Calculated properties

compound & symmetry & system & observed & functional & remark & mean atomic volume [Å3/atom] \\
\hline
cubic KAcCl$_{4}$ & Fd$\bar{3}$m & - & - & MACE-MPA-0 (machine-learned potential) & - & 32.6 \\
cubic Na$_{9}$NTe$_{3}$ & Pm$\bar{3}$m & - & - & r2SCAN & - & 25.5 \\
rhombohedral Y$_{5}$Ti$_{3}$N$_{8}$ & R$\bar{3}$m & uniaxial strain ∥ [1$\bar{1}$00]: +1.6% & - & r2SCAN & - & 12.6 \\
tetragonal Sc$_{3}$IrRhPb & I4/mmm & I4/mmm ordered phase, 100% dissimilar pairs & - & PET-OMat-S (machine-learned potential) & - & 19.7 \\
trigonal WTi$_{2}$S$_{2}$Se$_{4}$ & P3m1 & -1% (0001) biaxial strain & - & PET-OMat-S+D3(BJ) (machine-learned potential) & - & 20.0 \\
monoclinic Y$_{4}$Hf$_{3}$Zr$_{3}$O$_{18}$ & Cm & under 2.5 GPa pressure & - & SevenNet-0 (machine-learned potential) & - & 14.3 \\
triclinic Cd$_{2}$GeSiAs$_{4}$ & P1 & - & - & PET-OMat-S (machine-learned potential) & - & 26.1 \\
B2 MnPd & Pm$\bar{3}$m & -1% (111) biaxial strain & unstrained MnPd (Pm-3m): volume 15.63 Å³/atom (diffraction) & HSE06 & not the ground state & 15.4 \\
cubic LaAlF$_{6}$ & Fm$\bar{3}$m & - & - & r2SCAN & - & 17.7 \\
monoclinic C$_{7}$H$_{5}$F$_{2}$NO & P2$_{1}$ & under 6 GPa pressure & C7H5F2NO (P21) at ambient pressure: volume 10.34 Å³/atom (123 K, diffraction) & r2SCAN+D3(BJ) & - & 7.9 \\
brannerite-type ZnV$_{2}$O$_{6}$ & - & -1.5% (010) biaxial strain & unstrained ZnV2O6 (C2): volume 11.07 Å³/atom (diffraction) & r2SCAN & - & 10.8 \\
trigonal PtAgCu$_{2}$Al$_{6}$ & P3m1 & - & - & EAM (force field) & - & 16.7 \\